DFT results

formula; space group; case; functional; atomic volume [Å3/atom]; experiment
Au₃AsSe₄; P4̄3m, No. 215; -; DFT (PBEsol); 21.0; -
In₂GaAlP₄; P3m1, No. 156; at 8 GPa; DFT (PBEsol); 20.8; -
Ba₂MgCd₃Ge₄; C222, No. 21; -; r2SCAN+SOC; 24.9; -
GaP; I4mm, No. 107; -; HISS; 17.7; GaP (F-43m): volume = 20.24 Å³/atom (diffraction)
K₂Lu₄TaNbO₁₂; Cm, No. 8; -; HSE06 hybrid DFT; 13.5; -
AlGaN2; P4/mmm; -; r2SCAN+D3(BJ); 8.8; -
Rb₂NaInI₄; P2/m, No. 10; (100) in-plane biaxial strain of +0.75%; DFT (PBEsol); 42.6; -
tetragonal MoB; -; (100) in-plane biaxial strain of -0.8%; DFT (PBEsol); 10.1; unstrained MoB (I41/amd): volume = 10.23 Å³/atom (diffraction)
MgCd2AsClI2; Pm; -; HSE06 hybrid DFT; 35.5; -
δ′-NbN; P63/mmc; +1.6% uniaxial strain along [0001]; HSE12; 10.5; unstrained NbN (P63/mmc): volume = 10.55 Å³/atom (diffraction)
CuCd2; Fm-3m; -; DFT (PBEsol); 19.5; -
zinc-blende GaSb; -; -; HSE06 hybrid DFT; 28.8; -
InAlP₂; Pmmn, No. 59; -; BEEF-vdW; 18.9; -
Nb3MoCN2; Immm; -; MACE-MPA-0 (machine-learned potential); 12.0; -
InB₃P₄; Cm, No. 8; -; HSE06 hybrid DFT; 14.5; -
Lu₂O₂S; P6₃/mmc, No. 194; -; DFT (PBEsol); 15.2; -